1. CoFe [Cmmm]: DFT-PBEsol average volume per atom 10.9 Å³/atom; vs measured: CoFe (Pm-3m): volume 11.66 Å³/atom (diffraction)
2. orthorhombic AlBPN [Pmc2$_{1}$, #26]: DFT-PBEsol average volume per atom 11.5 Å³/atom
3. tetragonal SnSi$_{3}$ [P$\bar{4}$m2, #115]: DFT-PBE average volume per atom 23.9 Å³/atom
4. tetragonal AgAuRe$_{2}$O$_{8}$ [I$\bar{4}$, #82]: MACE-MPA-0 (machine-learned potential) average volume per atom 16.0 Å³/atom
5. trigonal Al$_{4}$Te$_{2}$SeS [P3m1, #156]: PET-OMAD-S+D3(BJ) (machine-learned potential) average volume per atom 25.3 Å³/atom
6. tetragonal V$_{2}$Fe$_{2}$BiSb [P$\bar{4}$m2, #115]: DFT (r2SCAN) average volume per atom 16.4 Å³/atom
7. SrCa3Pd4In2 [P1]: SevenNet-0 (machine-learned potential) average volume per atom 24.3 Å³/atom
8. rhombohedral Tl$_{2}$ClBr [R$\bar{3}$m, #166]: PET-MAD-S 1.6 (machine-learned potential) average volume per atom 35.2 Å³/atom
9. orthorhombic CSi$_{5}$ [Amm2, #38]: DFT-PBE average volume per atom 16.9 Å³/atom
10. monoclinic ZnCdBi$_{4}$O$_{12}$ [Pm, #6]: DFT (r2SCAN) average volume per atom 13.8 Å³/atom
11. cubic CdMgGa$_{4}$O$_{8}$ [F$\bar{4}$3m, #216]: DFT (LDA) average volume per atom 10.7 Å³/atom
12. orthorhombic Ru$_{2}$CoNi$_{3}$Al$_{6}$ [Cmmm, #65]: SevenNet-l3i5 (machine-learned potential) average volume per atom 12.6 Å³/atom
13. copper: DFT-PBE average volume per atom 12.0 Å³/atom; vs measured: volume 11.50 Å³/atom (diffraction)
14. orthorhombic Zr$_{2}$TiC$_{3}$ [Immm, #71]: PET-OMAD-S (machine-learned potential) average volume per atom 11.8 Å³/atom
15. LiGaGe-type lithium zinc antimonide: DFT-PBE average volume per atom 20.8 Å³/atom
16. trigonal Ge$_{5}$Si [P3m1, #156]: PET-OMat-S (machine-learned potential) average volume per atom 23.2 Å³/atom
17. monoclinic Zn$_{4}$CdS$_{4}$Se [Cm, #8]: PET-MAD-S 1.6 (machine-learned potential) average volume per atom 21.2 Å³/atom
18. cubic La$_{2}$MnGa$_{6}$ [Fm$\bar{3}$m, #225]: DFT-PBEsol average volume per atom 19.5 Å³/atom
19. cubic cadmium metal [Fm$\bar{3}$m, #225]: revPBE+D3(BJ) average volume per atom 21.2 Å³/atom; vs measured: Cd (P63/mmc): volume 21.59 Å³/atom (diffraction)
20. trigonal CdBrI [P3m1, #156]: PBE+D3 average volume per atom 32.9 Å³/atom
21. Sr2ZrTiO6 [Pmm2]: DFT-PBE average volume per atom 13.6 Å³/atom
22. triclinic Cu$_{2}$ZnSnSe$_{3}$S [P1, #1]: DFT-PBEsol average volume per atom 21.9 Å³/atom
23. Pb4SnS3Te2 [I4mm]: PET-OMAD-S (machine-learned potential) average volume per atom 28.3 Å³/atom
24. orthorhombic VRuNb$_{2}$O$_{8}$ [Immm, #71]: MACE-MPA-0 (machine-learned potential) average volume per atom 11.5 Å³/atom